Benchmark for B2 TiPt

Lattice constant a. Calculations give 3.163 Å with DFT (r2SCAN), 3.178 Å with DFT (PBE) and 3.14 Å with DFT (PBEsol). In the lab it is 3.192 Å (diffraction).

Volume. Calculations give 16.07 Å³/atom with PW91, 16.07 Å³/atom with CHGNet 0.3.0 (machine-learned potential), 15.55 Å³/atom with WC, 16.06 Å³/atom with DFT (PBE), 15.73 Å³/atom with hybrid DFT (HSE06), 15.66 Å³/atom with HSE12, 16.13 Å³/atom with GAM, 16.04 Å³/atom with optB88-vdW, 16.02 Å³/atom with PET-OMat-S (machine-learned potential), 15.11 Å³/atom with DFT (LDA), 15.83 Å³/atom with DFT (r2SCAN), 15.46 Å³/atom with DFT (PBEsol), 15.71 Å³/atom with r2SCAN+rVV10 and 15.98 Å³/atom with r2SCAN-L. In the lab it is 16.26 Å³/atom (diffraction).